At the DFT-PBEsol level, rock-salt cesium fluoride [Fm$\bar{3}$m, no. 225] shows a volume per atom of 26 Å3/atom. When it is measured, the volume is 27.11 Å³/atom (diffraction).

At the DFT-PBE level, Si$_2$GeSn [P3m1, no. 156] shows a volume per atom of 25 Å3/atom.

At the SevenNet-l3i5 (machine-learned potential) level, orthorhombic PtSi [Pnma] shows a volume per atom of 15 Å3/atom. Experimentally, it has a volume of 14.95 Å³/atom (diffraction).

According to MACE-MPA-0+D3(BJ) (machine-learned potential), MgZnO2 [P3m1] has a volume per atom of 12 Å3/atom.

At the PET-MAD-S 1.6 (machine-learned potential) level, Ga$_3$AsP$_2$ [Cc, no. 9] shows a volume per atom of 21 Å3/atom.

At the DFT-PBEsol level, rutile tungsten dioxide [P4$_2$/mnm, no. 136] shows a volume per atom of 11 Å3/atom. In the lab, WO2 (P21/c) shows a volume of 11.09 Å³/atom (diffraction).

At the DFT-PBE level, TiCo$_2$Hg [Fm$\bar{3}$m, no. 225] shows a volume per atom of 14 Å3/atom.

According to rev-vdW-DF2, 2H-WTe2 [P63/mmc] has a volume per atom of 26 Å3/atom.

At the SevenNet-0 (machine-learned potential) level, MgSiO$_3$ (magnesium metasilicate) [C2/m, no. 12] shows a volume per atom of 10 Å3/atom. Experiment gives MgSiO3 (Pbca) a volume of 10.41 Å³/atom (diffraction).

According to SevenNet-0 (machine-learned potential), KLaTi$_2$O$_6$ [I$\bar{4}$2m, no. 121] has a volume per atom of 12 Å3/atom.

According to DFT-PBEsol, In$_2$GaPAs$_2$ [Cm, no. 8] has a volume per atom of 25 Å3/atom.

At the ADP (force field) level, Ni [Fm-3m] shows a volume per atom of 11 Å3/atom. Measurements on it find a volume of 10.94 Å³/atom (293 K, diffraction).